Simulation summary

HSE06@PBE run on LaOBiS2, atomically thin sheet, +0.8% biaxial strain in its plane finished: ionization energy = 5.60 eV
DFT-PBE run on CsCl-type LuAu finished: volume = 22.1 Å³/atom; vs expt.: volume = 21.35 Å³/atom (diffraction)
DFT-PBEsol run on 2H-aluminium phosphide, at 1.5 GPa (remark: without LO-TO splitting) finished: top optical phonon = 442 cm-1
DFT-PBEsol run on La2ScAlS6 (space group No. 123) finished: hole mass (harmonic mean over directions) = 0.472 m_e
GW (G0W0 from PBE) run on 1T-hafnium disulphide finished: theoretical smallest direct gap = 2.688 eV
PBE+D3(BJ) run on Ge4S6TeSe (space group Pm), on the lattice of Sn4S6TeSe finished: mean distance to the nearest neighbour = 2.522 Å, mean distance from the Ge site to its 6 nearest neighbours = 2.575 Å
r²SCAN+SOC run on HfV3N4 (space group No. 221) (remark: doubtful: it includes the strain energy of another functional's geometry) finished: energy of formation = -1.26 eV/atom
rev-vdW-DF2 run on Sr2SnTiO6 (space group No. 225), +2.4% uniaxial strain along [110], other dimensions held finished: theoretical band gap = 2.98 eV
DFT-PBE run on PdFeZn2 (space group No. 123), on the lattice of PdPtZn2 finished: net moment = 0.61 μB/atom
revPBE run on EuIr2Ge2 (space group No. 139) (remark: doubtful) finished: density of states within about 0.2 eV of the Fermi level = 0.708 states/eV per atom, spin polarisation near the Fermi level = 55.78 %
DFT-PBEsol run on In4GaScN6 (space group No. 8) finished: mean electron mass = 0.15 m_e
MACE-MPA-0+D3(BJ) (machine-learned potential) run on ζ-niobia finished: volume = 12.5 Å³/atom; vs expt.: volume = 11.91 Å³/atom (diffraction)
optB88-vdW run on Hf4ZrSe10 (space group No. 164), +1.2% biaxial strain in the (0001) plane finished: theoretical band gap = 0.27 eV
CHGNet 0.3.0 (machine-learned potential) run on HgTe (space group I-4m2) finished: volume = 36.8 Å³/atom; vs expt.: HgTe (F-43m): volume = 33.85 Å³/atom (diffraction)
PET-OMat-S (machine-learned potential) run on NbNiAl2 (space group No. 119) finished: elastic constant C44 = 37.09 GPa, Poisson's ratio (Hill average) = 0.346, longitudinal speed of sound in a polycrystal = 5.838 km/s, transverse speed of sound in a polycrystal = 2.830 km/s, elastic Debye temperature = 385.5 K
DFT-PBEsol run on NaLiAs2Se4 (space group Cm), -2% uniaxial strain along [010] finished: theoretical band gap = 0.55 eV
rev-vdW-DF2 run on BiGaSb2Te6 (space group No. 160) finished: density of states within about 0.2 eV of the Fermi level = 0.196 states/eV per atom
DFT (LDA) run on Cu2In2SSe3 (space group C2) finished: energy of formation = -0.47 eV/atom
DFT-PBEsol run on TaNbP2 (space group No. 7) finished: lattice constant a = 4.690 Å, lattice constant b = 4.690 Å, lattice constant c = 6.113 Å, density = 8.980 g/cm³, mean distance to the nearest neighbour = 2.514 Å, β of the conventional cell = 112.6 °
DFT-r2SCAN run on MnFePtNi9 (space group No. 38) finished: density of states within about 0.4 eV of the Fermi level = 0.833 states/eV per atom, spin polarisation near the Fermi level = -59.76 %, largest spin moment on one atom = 3.621 μB
DFT-PBEsol run on NiAs-type chromium(II) telluride (remark: doubtful) finished: mean Fermi velocity = 3.603 10⁵ m/s
AM05 run on MgPbO3 (space group No. 161), at 5 GPa finished: theoretical band gap = 0.94 eV
vdW-DF2 run on Hf2Zr2NbN5 (space group R-3m) finished: energy of formation = -1.74 eV/atom
DFT-r2SCAN run on Zr2CSn MAX phase, +1.5% biaxial strain in the (0001) plane finished: lattice constant a = 3.430 Å, lattice constant c = 14.49 Å, density = 7.043 g/cm³, mean distance to the nearest neighbour = 2.525 Å, shortest distance from Zr to its first shell of neighbours = 2.332 Å, longest distance from Zr to its first shell of neighbours = 2.332 Å; vs expt.: unstrained Zr2CSn (211 MAX phase, P63/mmc): a = 3.358, c = 14.57 Å; unstrained Zr2CSn (P63/mmc): density = 7.2 g/cm³ (theoretical density from lattice parameters)